MoS<sub>4</sub>V [P-6m2], Te<sub>S</sub> defect (next to 3 Mo), site fraction 1/16 by LDA => electronic DOS in a window of about ±0.4 eV centered on the Fermi energy 0.405 states/eV per atom, spin polarization around the Fermi energy -8.95 %, total magnetic moment per cell 1.488 μ_B, maximum atom-resolved spin moment 0.381 μ_B
CsCl-type LaZn, Li<sub>Zn</sub> defect, site fraction 1/16 by r²SCAN => electronic DOS in a window of about ±0.4 eV centered on the Fermi energy 0.942 states/eV per atom
As<sub>4</sub>HfMo(010) surface [Cm], 10.1 Å thick film by RPBE (remark: doubtful: it includes the strain energy of another functional's geometry) => surface energy γ 1.28 J/m2
Si<sub>2</sub>TaTi [Cmmm] by WC (remark: doubtful: it includes the strain energy of another functional's geometry) => formation enthalpy -0.43 eV atom⁻¹
anatase iridium oxide(001) surface, 12.1 Å thick film by WC => electronic DOS in a window of about ±0.2 eV centered on the Fermi energy 0.740 states/eV per atom
1T-hafnium diselenide, nanosheet, 1L by LDA => cleavage energy 0.23 J/m2
CoNiSi<sub>2</sub>Ti<sub>2</sub> [P2<sub>1</sub>/m] by PBE => mass per unit volume 5.681 g/cc, average nearest-neighbour interatomic distance 2.391 Å, lattice parameter a 6.142 Å, length of lattice vector b 3.676 Å, lattice parameter c 6.979 Å, conventional-cell β 90.67 °
ordered Si<sub>1.5</sub>Ge<sub>0.5</sub>C [P2<sub>1</sub>], P<sub>C</sub> defect (site 1 of 2), site fraction 1/8 by PBE => lattice parameter a 3.367 Å, length of lattice vector b 5.633 Å, lattice parameter c 9.101 Å, mean dopant–neighbour distance over the 4 closest atoms 2.243 Å, relative change in volume per atom 5.686 %
MnP-type palladium monogermanide(010) surface, 5.4 Å thick film by PET-OMat-S (machine-learned potential) => surface energy γ 0.95 J/m2
BaTaO3 [Pm-3m] by PBEsol (remark: doubtful) => electronic DOS in a window of about ±0.4 eV centered on the Fermi energy 0.259 states/eV per atom
Fe<sub>3</sub>Gd [R-3m] by PBEsol => formation enthalpy 0.00 eV atom⁻¹; vs expt.: formation enthalpy -37.2 kJ/mol (at 298 K, by solution calorimetry)
ordered Al<sub>0.75</sub>Ga<sub>0.25</sub>Sb [P-43m] by PBE0 (remark: doubtful: it includes the strain energy of another functional's geometry) => formation energy referenced to the F-43m phases of GaSb and AlSb 1.246 meV per atom
ordered W<sub>0.5</sub>Mo<sub>0.5</sub>Si<sub>2</sub>, slab model of the (100) surface, thickness ≈ 8 Å, indexed as {001} in the underlying tetragonal cell, As substituted for the outermost Si by optB86b-vdW => electronic DOS in a window of about ±0.2 eV centered on the Fermi energy 0.745 states/eV per atom
Al<sub>3</sub>In<sub>2</sub>P<sub>3</sub>Sb<sub>2</sub> [Cm] by PBE => theoretical energy gap 0.87 eV
H<sub>2</sub>LiN [Fddd], Si<sub>N</sub> defect, 25% Si substitution by LAK => total magnetic moment per cell 1 μ_B, maximum atom-resolved spin moment 0.257 μ_B
CdSnO<sub>3</sub> (cadmium metastannate) [C2/m], (100) surface, 5.8 Å thick film by PBE => ionization energy 6.98 eV
Al<sub>3</sub>Ga<sub>5</sub>S<sub>4</sub>Se<sub>2</sub>Te<sub>2</sub> [P1] by r²SCAN (remark: doubtful: it includes the strain energy of another functional's geometry) => formation enthalpy -0.66 eV atom⁻¹
P<sub>2</sub>Te<sub>6</sub>TiV [C2], nanosheet, 1L by LDA => vacuum work function 4.61 eV
PtPdGe2 [Pmn21], (010) surface, 17.4 Å film by PBEsol (remark: doubtful: it includes the strain energy of another functional's geometry) => surface energy γ 1.60 J/m2
B<sub>7</sub>N<sub>8</sub>Sc [Cm], V<sub>N</sub><sup>×</sup> defect (site 7 of 8), 48 atoms per supercell by PBE+D2 => maximum atom-resolved spin moment 0.045 μ_B
GeO<sub>8</sub>SiZr<sub>2</sub> [I-4] by MACE-MPA-0 (machine-learned potential) => atomic volume 10.6 A^3/atom
GaIn<sub>2</sub>N<sub>4</sub>Sc [R-3m] by PBEsol => atomic volume 11.4 A^3/atom
Sn4Se3S [Pm-3m] by HSE06 (remark: doubtful: it includes the strain energy of another functional's geometry) => formation energy referenced to the Fm-3m phases of SnSe and SnS 10.42 meV per atom
Hf<sub>2</sub>O<sub>8</sub>SiSn [I-4m2] by MACE-MPA-0 (machine-learned potential) => v<sub>t</sub> (polycrystal) 2.717 km/s, Debye temperature from elastic wave velocities 395.8 K
ordered Ge<sub>2.5</sub>Si<sub>0.5</sub>N<sub>4</sub> [F-43m], Si<sub>Ge</sub><sup>×</sup> defect (4-fold site), 28 atoms per supercell by vdW-DF => theoretical maximum gap around the Fermi energy 1.728 eV, theoretical energy of the lowest unoccupied state relative to the highest occupied state 1.728 eV
NaBiO2 [I41/amd] by r²SCAN => electron effective mass m* 0.28 m_0
Mg<sub>2</sub>OS [P4/mmm] by PBE0@PBE => theoretical energy gap 5.12 eV
Co2Cu2Al [I4/mmm] by PET-OMat-S (machine-learned potential) => G<sub>H</sub> 54.62 GPa, Hill-averaged Young's modulus 147.0 GPa, c<sub>11</sub> 194.9 GPa, c<sub>12</sub> 139.1 GPa, c<sub>13</sub> 151.9 GPa, c<sub>33</sub> 160.8 GPa
Bi<sub>2</sub>SSb<sub>2</sub>SeTe<sub>4</sub>, Sn<sub>Sb</sub> defect (site 2 of 2) in a sheet, site fraction 1/4 by PBEsol (remark: doubtful) => vacuum work function 5.62 eV
Ga<sub>2</sub>NP [R3m], C<sub>N</sub> defect, site fraction 1/7 by rSCAN (remark: doubtful: it includes the strain energy of another functional's geometry) => substitution energy E<sub>sub</sub> 1.50 eV
Al<sub>2</sub>GaInO<sub>6</sub> [Cm], H<sub>i</sub><sup>×</sup> defect, 30-atom host supercell, chemical potentials taken from the elemental phases by MACE-MPA-0 (machine-learned potential) => E<sub>f</sub> 0.15 eV
AlBN2 [P3m1], (11-20) surface, 8.6 Å film by rVV10 (remark: doubtful: it includes the strain energy of another functional's geometry) => surface energy γ 1.15 J/m2